Computed values

scotlandite (lead(II) sulfite) was studied in PBEsol, where its volume per atom equals 14.5 Å^3/atom. In experiments on it, the volume is 14.77 Å³/atom (diffraction). Within r2SCAN, NaScF4 (sodium scandium tetrafluoride) in R-3m is found to have a volume per atom of 12.0 Å^3/atom. Measurements on NaScF4 (P31) find a volume of 12.50 Å³/atom (293 K, diffraction). Within PET-OMat-S+D3(BJ) (machine-learned potential), cassiterite (stannic oxide) is found to have a volume per atom of 12.4 Å^3/atom. In experiments on SnO2 (P42/mnm), the volume is 11.92 Å³/atom (diffraction). Within GFN1-xTB (tight binding), CaIrO3-type gallia in Cmcm is found to have a volume per atom of 10.3 Å^3/atom. In the lab, Ga2O3 (C2/m) shows a volume of 10.44 Å³/atom (273 K, diffraction).